{"formula": "La3BiSe3", "sg": "C2/m", "xc": "r2SCAN+D3(BJ)-ATM", "hole effective mass (harmonic mean over directions) [m_e]": 0.417}
{"formula": "Cs2CaMgAs2", "sg": "P-4m2", "xc": "DFT-PBEsol", "volume [Å3/atom]": 32.7}
{"formula": "In3BN2P2", "sg": "P-4m2", "case": "-1.5% (001) biaxial strain", "xc": "DFT (LDA)", "near-Fermi-level density of states (DOS, window half-width ≈ 0.2 eV) [states/eV per atom]": 0.140}
{"formula": "Cr2SiMoC4", "sg": "P3m1", "case": "with the lattice vectors of Ti2SiMoC4", "xc": "DFT-r2SCAN", "near-Fermi-level density of states (DOS, window half-width ≈ 0.2 eV) [states/eV per atom]": 0.451, "spin polarization near EF [%]": 27.61, "maximum site-projected spin moment [μ_B]": 2.168}
{"formula": "KRhO2", "sg": "Fd-3m", "xc": "DFT-r2SCAN", "wavenumber of the lowest-lying optical phonon at the Brillouin zone centre (negative if imaginary) [cm-1]": 155.2, "isotropic average of the lattice thermal conductivity tensor at room temperature [W m⁻¹ K⁻¹]": 20.66, "directionally averaged lattice thermal conductivity at room temperature without isotope scattering [W m⁻¹ K⁻¹]": 21.16}
{"formula": "CdSiN2", "sg": "I-4m2", "xc": "HISS", "remark": "doubtful", "calculated minimum direct band gap [eV]": 2.309}
{"formula": "CaSiAs2", "sg": "I-42d", "xc": "mBEEF", "volume [Å3/atom]": 24.6}
{"formula": "Sr2HfSe4", "sg": "I4/mmm", "xc": "SevenNet-l3i5 (machine-learned potential)", "wavenumber of the lowest-lying optical phonon at the Brillouin zone centre (negative if imaginary) [cm-1]": -41.36}
{"formula": "SnTaSbO6", "sg": "C2", "xc": "DFT-PBEsol", "volume [Å3/atom]": 12.9}
{"formula": "MgGa2SnN4", "sg": "I-42m", "xc": "PET-OMAD-S (machine-learned potential)", "wavenumber of the lowest-lying optical phonon at the Brillouin zone centre (negative if imaginary) [cm-1]": 166.6, "isotropic average of the lattice thermal conductivity tensor at room temperature [W m⁻¹ K⁻¹]": 57.62, "lattice contribution to the thermal conductivity normal to the c axis at room temperature [W m⁻¹ K⁻¹]": 57.88, "lattice contribution to the c-axis thermal conductivity at room temperature [W m⁻¹ K⁻¹]": 57.09, "directionally averaged lattice thermal conductivity at room temperature without isotope scattering [W m⁻¹ K⁻¹]": 63.54}
{"formula": "Pb2CdSeSTe", "sg": "Cm", "xc": "DFT (LDA)", "energy relative to the composition-weighted average of Pb2CdSe2Te and Pb2CdS2Te in their P3m1 forms [meV/atom]": 3.500}
{"formula": "YScCu2Ge2", "sg": "P3m1", "xc": "BEEF-vdW", "calculated energy band gap [eV]": 0.00}
{"formula": "TiZrNb2Si2", "sg": "I4mm", "xc": "DFT-r2SCAN", "density [g/cm^3]": 6.089, "mean nearest-neighbour distance [angstrom]": 2.688, "lattice constant a [angstrom]": 3.785, "unit cell dimension c [angstrom]": 14.51, "mean distance d_avg of the 8 nearest atoms from the Nb site [angstrom]": 2.710}
{"formula": "NbPd2Zn3", "sg": "P4mm", "xc": "DFT-PBEsol", "wavenumber of the lowest-lying optical phonon at the Brillouin zone centre (negative if imaginary) [cm-1]": 79.26}
{"formula": "KSbO2", "sg": "C2/c", "xc": "DFT-PBEsol", "heat of formation [eV atom⁻¹]": -1.55}
{"formula": "BaCaNi", "sg": "P2_1/m", "xc": "DFT (LDA)", "heat of formation [eV atom⁻¹]": -0.08}
{"formula": "BaSr5Ni2O8", "sg": "C2", "xc": "DFT-PBEsol", "heat of formation [eV atom⁻¹]": -2.25}
{"formula": "Pb5CdSe3Te3", "sg": "P3m1", "xc": "DFT-PBEsol", "Debye characteristic temperature from elastic data [K]": 174.8}
{"formula": "BaPd2Cu3", "sg": "P6/mmm", "case": "with the lattice vectors of BaNi2Cu3", "xc": "DFT-r2SCAN", "phonon-limited in-plane resistivity ρab at room temperature [uOhm cm]": 10.06, "phonon-limited resistivity along the c axis at room temperature [uOhm cm]": 10.63, "e-ph coupling constant": 0.227, "average distance an electron travels between collisions at room temperature [nm]": 15.76}
{"formula": "Sr4La2AlInO2", "sg": "I4/mmm", "case": "with the lattice vectors of Ca4La2AlInO2", "xc": "HISS", "remark": "without LO-TO splitting", "maximum zone-center phonon frequency (no LO-TO splitting) [cm-1]": 440}
{"formula": "HgBeS2", "sg": "Cm", "xc": "DFT-PBEsol", "bulk elastic modulus [GPa]": 75}
{"formula": "ReIr5", "sg": "Cmmm", "xc": "MACE-MPA-0 (machine-learned potential)", "volume [Å3/atom]": 14.5}
{"formula": "Pb7Sn3", "sg": "C2/m", "case": "+2% biaxial strain in the (001) plane", "xc": "DFT-PBEsol", "remark": "without LO-TO splitting", "maximum zone-center phonon frequency (no LO-TO splitting) [cm-1]": 83}
{"formula": "δ1-molybdenum mononitride", "xc": "DFT (LDA)", "volume [Å3/atom]": 9.8, "observed": "MoN (P63mc): volume 10.01 Å³/atom (diffraction)"}